Crystal  Space group  Functional  Volume [Å³/atom]  observed
ordered Cd0.2Hg0.8S0.4Se0.6  Imm2  r2SCAN  28  -
WCl6  P-31m  PET-OMat-S+D3(BJ) (machine-learned potential)  26  WCl6 (R-3): volume 25.50 Å³/atom (diffraction)